Computed values

Ba3CaLa2Nb2O12 [Pm] / PBEsol / computed band gap: 3.2 eV
AgAlO2 [P63/mmc] / r²SCAN / computed band gap: 1.9 eV; vs experimental value: AgAlO2 (Pna21): optical gap = 2.95 eV (at an unstated temperature, on a powder)
Mg4Ag2InGaS8 [Amm2] / evGW0@r²SCAN / computed band gap: 3.5 eV
hcp Au, (11-20)-oriented surface, film thickness 7.1 Å / HSE03 / computed band gap: 0.0 eV; vs experimental value: bulk Au (Fm-3m): band gap = 0 eV (a metal, no gap)
ScAl2 [P6/mmm], (11-20)-oriented surface, film thickness 13.4 Å / LDA / computed band gap: 0.0 eV; vs experimental value: bulk ScAl2 (C15 (Cu2Mg type), Fd-3m): band gap = 0 eV (a metal, no gap)
TiAu2 [I4/mmm], (101)-oriented surface, film thickness 15.8 Å / SOGGA / computed band gap: 0.0 eV
La5P4As, slab cut parallel to the (001) plane, ~11 Å slab cut parallel to the {110} planes of the cubic parent structure / vdW-DF3-opt2 / computed band gap: 0.0 eV
TlCdSb, slab cut parallel to the (010) plane, thickness: approx. 10 Å / HISS+SOC / computed band gap: 0.4 eV
ZrAsS [Immm] / r²SCAN / computed band gap: 0.0 eV
CaCuP2, slab cut parallel to the (100) plane, approximately 10 Å thick, indexed in the unit cell of the ordered structure / r²SCAN / computed band gap: 0.0 eV
VAu3 [P63/mmc], (0001)-oriented surface, film thickness 4.6 Å / PBEsol (remark: not the ground state) / computed band gap: 0.0 eV
RbZnP [P-6m2], (11-20) surface, 12.2 Å film / HISS+SOC / computed band gap: 2.2 eV
CoAl6Ge2 [P-62m], (10-10)-oriented surface, film thickness 23.0 Å / HISS / computed band gap: 0.0 eV
Ca5ZnIn4 [P4/mmm], (110)-oriented surface, film thickness 8.0 Å / HSE06 / computed band gap: 0.0 eV
Ag2HgSiSeTe3 [Cm], (010) surface, 8.8 Å film / HISS / computed band gap: 2.2 eV
V9Ir [C2/m], (100)-oriented surface, film thickness 18.0 Å / HSEsol / computed band gap: 0.0 eV
Mo3WCr9 [R3m] / HSEsol / computed band gap: 0.0 eV
Nb5W3 [P4/mmm] / r²SCAN / computed band gap: 0.0 eV
Ta6Nb [R-3], (11-20)-oriented surface, film thickness 12.3 Å / PBEsol / computed band gap: 0.0 eV
PbSnPo2 [R-3m], (11-20)-oriented surface, film thickness 9.2 Å / HISS / computed band gap: 0.8 eV
Ba4Mg4As3PO2 [Amm2] / M06-SX / computed band gap: 1.0 eV
Pt3Cu4 [R3m] / HSE06 / computed band gap: 0.0 eV
L12 TiIr3, (311)-oriented surface, film thickness 4.6 Å / r²SCAN+SOC / computed band gap: 0.0 eV
ZrPd4Zn5 [P4/mmm], (110) surface, 8.7 Å film / HSE06 / computed band gap: 0.0 eV